Computed values

HSEsol run on marcasite-type RuSb2 (space group Pnnm), (010) surface, 16.7 Å film (remark: doubtful: the step to a band edge, which was taken from another method's bands, may not hold here) finished: valence band maximum below the vacuum level = 5.05 eV
PBEsol run on (110) SrCaSbI surface (space group P4/mmm), 13.2 Å thin film finished: electron affinity = 3.24 eV
LDA run on indium phosphide (InP), (110)-oriented surface, 6.3 Å thin film (remark: doubtful: it includes the strain energy of another functional's geometry) finished: surface formation energy = 0.82 J m-2; vs lab value: surface energy = 0.86 J/m² (single crystal, (110) face, indentation bend fracture)
r2SCAN run on (010) LaAu surface (space group Cmcm), 22.7 Å thin film finished: WF = 2.72 eV
PET-MAD-S 1.6+D3(BJ) (machine-learned potential) run on MoSSe (space group P6_3mc), two-dimensional (2D) nanosheet, 4-layer-thick film finished: cleaving energy = 0.48 J m-2
PET-OMat-S+D3(BJ) (machine-learned potential) run on W2MoS4Se2 (space group Cm) finished: V/N = 18.3 Å³ per atom
LDA run on rhombohedral bismuth telluride, two-dimensional (2D) nanosheet, 1L finished: electron affinity = 4.46 eV; vs lab value: Bi2Te3 (R-3m): electron affinity = 5.2 eV
BLYP run on Pb2MoWO8 (space group I-4) finished: enthalpy of formation = -2.06 eV per atom
optB88-vdW run on chromium trioxide (CrO3) (space group Ama2), point defect N_O (site 1 of 3), doped with 4.17% nitrogen finished: total magnetization of the cell = 1 μ_B, largest atomic spin magnetic moment = 0.685 μ_B
PBE run on (010) Mg2SnS3 surface (space group Immm), 5.5 Å thin film finished: electron affinity = 2.94 eV
r2SCAN run on SnSi9 (space group Cm) finished: lattice constant a = 6.801 Å, lattice constant b = 3.926 Å, length of lattice vector c = 16.24 Å
LDA run on (001) rutile titanium dioxide surface (space group P4_2/mnm), 5.8 Å thin film finished: electron affinity = 4.35 eV; vs lab value: TiO2 (rutile, P42/mnm): electron affinity = 4 eV
PET-MAD-S 1.6 (machine-learned potential) run on InGa3As2Sb2 (space group P3m1) finished: compression modulus = 52 GPa
PBE run on (0001) beta-molybdenum disilicide surface, 4.4 Å thin film finished: surface formation energy = 2.05 J m-2
PBEsol run on Ti2ZnSn (space group Pmmm) finished: lattice constant a = 2.924 Å, lattice constant b = 4.017 Å, length of lattice vector c = 5.688 Å, crystallographic density Dx = 6.954 g/cm3, average nearest-neighbor distance = 2.758 Å, minimum distance between any two atoms = 2.682 Å
vdW-DF2 run on cupric oxide (CuO) (space group P4_2/mmc), (101)-oriented surface, 7.6 Å thin film finished: electronic density of states near the Fermi level (within about 0.2 eV) = 0.680 states/eV per atom
PET-OMat-S (machine-learned potential) run on Al2PAs (space group P3m1), point defect Te_P, +1.2% biaxial strain in the (0001) plane, 1/9 doping finished: substitution energy = 0.83 eV
PBEsol run on Ag2Au (space group C2/c) finished: enthalpy of formation = -0.05 eV per atom
PBEsol run on NiCuAg (space group Cmcm) finished: crystallographic density Dx = 9.942 g/cm3, average nearest-neighbor distance = 2.538 Å, lattice constant a = 3.625 Å, lattice constant b = 11.31 Å, length of lattice vector c = 3.748 Å, average distance from Cu to its 12 nearest neighbors = 2.651 Å
PBE run on sodium cuprate(III) (NaCuO2) (space group C2/m), point defect Ag_Cu, on 1 of 6 sublattice sites (remark: doubtful) finished: substitution energy = 1.28 eV
LDA run on trigonal selenium (space group P3_221) finished: computed max. energy gap near EF = 0.764 eV, computed E_LUMO − E_HOMO = 0.764 eV; vs lab value: band gap = 1.75 eV (hexagonal, approximate value, optical)
PBE+D4 run on (010) GaAl2As3 surface (space group Imm2), 12.1 Å thin film finished: valence band maximum below the vacuum level = 5.03 eV
PBE+D3(BJ) run on MgZnCl4 (space group C2/m), two-dimensional (2D) nanosheet, 1L finished: enthalpy of formation = -1.54 eV per atom
WC run on Ag (space group Fm-3m) finished: electronic density of states near the Fermi level (within about 0.4 eV) = 0.279 states/eV per atom
PBE+D3 run on CuSnO2, two-dimensional (2D) nanosheet finished: net spin moment = 0.19 μB per atom
PBEsol run on Pb5S2Se3 (space group C2/m), point defect V_S^0, 30-atom supercell, referenced to the pure elements (remark: doubtful) finished: formation enthalpy = 1.82 eV
PBE run on Li2Sn5 (space group P4/mbm) finished: V/N = 24.5 Å³ per atom; vs lab value: volume = 23.56 Å³/atom (diffraction)
LDA run on tin (Sn) (space group P6_3/mmc), point defect P_Sn (site 1 of 2), doped with 3.12% phosphorus finished: electronic density of states near the Fermi level (within about 0.4 eV) = 0.130 states/eV per atom
r2SCAN run on SnSiTe, Ge substituting for Si in a sheet, 5.56% Ge finished: WF = 4.89 eV
MACE-MPA-0 (machine-learned potential) run on LiBeAs (space group P4/nmm) finished: V/N = 14.4 Å³ per atom; vs lab value: volume = 14.57 Å³/atom (diffraction)
PBE run on (110) beta-yttrium disilicate surface (space group C2/m), 16.1 Å thin film finished: electron affinity = 2.08 eV
PBE run on TaWC2 (space group Pmm2), point defect V_C^0 (next to 4 Ta and 2 W), 32-atom supercell finished: electronic density of states near the Fermi level (within about 0.4 eV) = 0.498 states/eV per atom